DFT results

Crystal	Space group	System	Theory	Remark	V/N [Å³/atom]	observed
orthorhombic Ge<sub>2</sub>SnS<sub>2</sub>Se	Imm2	-	DFT (PBEsol)	-	22	-
cubic ZnMn	Pm-3m	-	DFT (LDA)	not the ground state	12	-
In2GaAlN4	P3m1	P3m1 order with 20% unlike pairs	DFT (PBEsol)	-	13	-
NiSc	Pm-3m	-1.5% biaxial strain in the (001) plane	DFT (PBEsol)	-	15	unstrained NiSc (Pm-3m): volume 15.94 Å³/atom (diffraction)
orthorhombic NiCo<sub>2</sub>Rh	Pmm2	-	vdW-DF-C09	-	11	-
rocksalt zirconium monoarsenide	-	-	DFT (LDA)	-	19	ZrAs (P63/mmc): volume 20.16 Å³/atom (diffraction)
Na3TaNb2O9	P-3m1	at 10 GPa	PET-OMat-S (machine-learned potential)	-	12	-
cubic H<sub>4</sub>NBr	P-43m	-	PET-OMat-S (machine-learned potential)	-	11	volume 10.67 Å³/atom (diffraction)
Ga7Te10	R32	at 8 GPa	DFT (PBEsol)	-	26	Ga7Te10 (R32) at ambient pressure: volume 31.10 Å³/atom (diffraction)
MnFe2Ni9	P-3m1	+4.5% biaxial strain in the (0001) plane	MEAM (force field)	-	12	-
wurtzite indium mononitride	P6<sub>3</sub>mc	-	DFT (PBE)	-	16	volume 15.39 Å³/atom (diffraction)
HfGeTe4	Cmc21	+0.75% biaxial strain in the (010) plane	PET-OMAD-S+D3(BJ) (machine-learned potential)	-	26	unstrained HfGeTe4 (Cmc21): volume 29.03 Å³/atom (290 K, diffraction)
HfZr2N3	Cmmm	-	PET-OMat-S (machine-learned potential)	-	12	-
rhombohedral SnSi<sub>6</sub>C<sub>7</sub>	R3m	+2% biaxial strain parallel to (0001)	PET-OMat-S (machine-learned potential)	-	12	-
rhombohedral BiSb<sub>3</sub>SeTe<sub>5</sub>	R3m	uniaxial strain ∥ [1-100]: -3%	PET-MAD-S 1.6+D3(BJ) (machine-learned potential)	-	32	-
tetragonal ZrAl<sub>2</sub>PbO<sub>6</sub>	P4/mmm	external pressure of 16 GPa	PET-OMAD-S (machine-learned potential)	-	9	-
monoclinic Hf<sub>3</sub>C<sub>2</sub>N	C2/m	-	DFT (PBEsol)	-	12	-
hexagonal FeNi	P-6m2	-	DFT (PBEsol)	-	11	FeNi (P4/mmm): volume 11.49 Å³/atom (diffraction)
hexagonal Al<sub>5</sub>Hg	P-6m2	-	DFT (PBEsol)	-	18	-
1T-palladium ditelluride	-	external pressure of 8 GPa	DFT (r2SCAN)	-	23	PdTe2 (P-3m1) at ambient pressure: volume 23.90 Å³/atom (113 K, diffraction)
TaGe	F-43m	-	DFT (PBEsol)	-	24	-
trigonal NbTaC	P3m1	+3% biaxial strain parallel to (10-10)	DFT (PBEsol)	-	14	-
monoclinic Al<sub>3</sub>PAsSb	Cm	+4.5% biaxial strain parallel to (001)	SevenNet-l3i5 (machine-learned potential)	-	26	-
MgSO	R3m	+0.8% biaxial strain in the (0001) plane	optB86b-vdW	-	15	-